Calculations on CuAu-I-type MnPd with PBEsol yield a volume of 14.2 Å³ per atom. Measurements on MnPd (P4/mmm) find a volume of 14.84 Å³/atom (diffraction).

With PBEsol, we obtain for Ta2NbSn3Se6 in P-62m a volume of 22.9 Å³ per atom.

With HSE06, we obtain for ScMnAsO in No. 129 a volume of 16.2 Å³ per atom.

With r²SCAN+SOC, we obtain for InGaSb$_2$ in No. 160 a volume of 32.0 Å³ per atom.

With HISS, we obtain for AuAgIn$_3$Sn in No. 25 (at p = 4.5 GPa) a volume of 22.7 Å³ per atom.

Calculations on CsLiSnBr4Cl2 in C2 with PET-MAD-S 1.6 (machine-learned potential) yield a volume of 35.6 Å³ per atom.

With MS2, we obtain for BaMgSiSn$_2$ in No. 119 a volume of 28.2 Å³ per atom.

Calculations on NiB$_2$ in No. 59 with PET-OMat-S (machine-learned potential) yield a volume of 8.0 Å³ per atom.